[r2SCANh] spinel ZnFe2O4 [Fd-3m]: spin magnetic moment μS on the iron atom = 4.01 μB, spin magnetic moment μS on the oxygen atom = 0.30 μB; vs lab value: ordered moment 3 μB (single crystal, for Fe, 6 K, single-crystal neutron diffraction)